crystal  space group  case  functional  result  expt.
Hf4AlN3  P63/mmc  -  MACE-MPA-0 (machine-learned potential)  G_Hill 112.1 GPa; aggregate Young's modulus Y (VRH) 282.4 GPa; stiffness matrix element C11 342.1 GPa; stiffness matrix element C12 118.6 GPa; stiffness matrix element C13 138.0 GPa; stiffness matrix element C33 294.0 GPa  -
YGaO3  P63cm  constrained to the ScGaO3 lattice  DFT (PBEsol)  G_Hill 81.62 GPa; aggregate Young's modulus Y (VRH) 222.2 GPa; stiffness matrix element C11 327.5 GPa; stiffness matrix element C12 213.8 GPa; stiffness matrix element C13 220.0 GPa; stiffness matrix element C33 471.4 GPa  -
Sr2TiBiO6  P4/mmm  -  SevenNet-0 (machine-learned potential)  G_Hill 69.83 GPa; aggregate Young's modulus Y (VRH) 176.5 GPa; stiffness matrix element C11 250.2 GPa; stiffness matrix element C12 54.48 GPa; stiffness matrix element C13 64.35 GPa; stiffness matrix element C33 255.5 GPa  -
cesium tetrafluoroaluminate (CsAlF4)  I-4m2  -  DFT (LDA)  G_Hill 12.42 GPa; aggregate Young's modulus Y (VRH) 33.09 GPa; stiffness matrix element C11 60.56 GPa; stiffness matrix element C12 8.52 GPa; stiffness matrix element C13 28.76 GPa  -
InY3Al2N6  P3m1  -  PET-MAD-S 1.6 (machine-learned potential)  G_Hill 46.68 GPa; aggregate Young's modulus Y (VRH) 125.7 GPa; stiffness matrix element C11 198.3 GPa; stiffness matrix element C12 90.89 GPa; stiffness matrix element C13 111.4 GPa; stiffness matrix element C33 204.1 GPa  -
WNbIr2O8  Pmmm  -  MACE-MPA-0 (machine-learned potential)  G_Hill 74.29 GPa; aggregate Young's modulus Y (VRH) 200.6 GPa  -
Pt2GaAl2  P3m1  -  MACE-MPA-0 (machine-learned potential)  G_Hill 60.41 GPa; aggregate Young's modulus Y (VRH) 160.3 GPa; stiffness matrix element C11 222.8 GPa; stiffness matrix element C12 104.0 GPa; stiffness matrix element C13 120.8 GPa; stiffness matrix element C33 259.6 GPa  -
lead telluride (PbTe)  Fm-3m  under 4 GPa pressure  DFT (PBE)  G_Hill 29.34 GPa; aggregate Young's modulus Y (VRH) 74.95 GPa; stiffness matrix element C11 153.5 GPa; stiffness matrix element C12 7.38 GPa; stiffness matrix element C44 14.19 GPa; Poisson's ratio ν_H in the Hill approximation 0.277  PbTe (Fm-3m) at ambient pressure: shear modulus 21.1 GPa (300 K, from measured sound speeds, ultrasonic pulse-echo), Young's modulus 54.1 GPa (300 K, from measured sound speeds, ultrasonic pulse-echo), C11 107.95 GPa (single crystal, 303.2 K), Poisson's ratio 0.256 (isotropic average of measured elastic constants); PbTe (altaite, Fm-3m) at ambient pressure: C12 7.64 GPa (298 K), C44 13.43 GPa (298 K)
CrAuO2  R-3m  under 10 GPa pressure  SevenNet-l3i5 (machine-learned potential)  G_Hill 36.07 GPa; aggregate Young's modulus Y (VRH) 101.6 GPa; stiffness matrix element C11 213.2 GPa; stiffness matrix element C12 134.2 GPa; stiffness matrix element C13 167.2 GPa; stiffness matrix element C33 393.2 GPa  -
GaBP2  P-4m2  -  MACE-MPA-0 (machine-learned potential)  G_Hill 50.26 GPa; aggregate Young's modulus Y (VRH) 128.4 GPa; stiffness matrix element C11 155.4 GPa; stiffness matrix element C12 39.07 GPa; stiffness matrix element C13 78.78 GPa; stiffness matrix element C33 179.8 GPa  -
Li2AuPtCd4  R3m  -  PET-OMAD-S (machine-learned potential)  G_Hill 18.16 GPa; aggregate Young's modulus Y (VRH) 50.03 GPa; stiffness matrix element C11 125.7 GPa; stiffness matrix element C12 54.56 GPa; stiffness matrix element C13 26.97 GPa; stiffness matrix element C33 142.9 GPa  -
sodium lanthanum titanate (NaLaTi2O6)  Fm-3m  under 12 GPa pressure  DFT (r2SCAN)  G_Hill 130.2 GPa; aggregate Young's modulus Y (VRH) 332.8 GPa; stiffness matrix element C11 459.5 GPa; stiffness matrix element C12 145.0 GPa; stiffness matrix element C44 114.8 GPa  -